MACE-MPA-0 (machine-learned potential) run on Cd3 Cl1 I2 Sb1 [Pm] finished: enthalpy of formation = -0.60 eV/atom
PET-OMat-S (machine-learned potential) run on AuNiSn4 [P4/mmm] finished: average volume per atom = 23.5 Å^3/atom
LDA run on Ti2Co2Al [Immm] finished: DOS within ~0.2 eV of E_F = 0.732 states/eV per atom
HSE06 run on Mg1 Pb2 S1 Se2 [Imm2] finished: theoretical minimum direct band gap = 1.676 eV, harmonic mean of the directional hole effective masses = 0.222 m0
HSE06 run on Ga3BSb4 [P-4m2] finished: theoretical E_g = 0.45 eV
HISS run on O6 Pb1 Sn2 Sr1 [Imm2] finished: theoretical E_g = 3.40 eV
r2SCAN run on β-PbO2 [P42/mnm], +2.4% biaxial strain in the (100) plane (remark: without LO-TO splitting) finished: ω_max(Γ) = 625 1/cm [measured: unstrained PbO2 (P42/mnm): highest zone-centre phonon = 653 cm⁻¹ (Raman)]
mBEEF run on Ag2GaBSe4 [I-4] finished: electron effective mass = 0.14 m0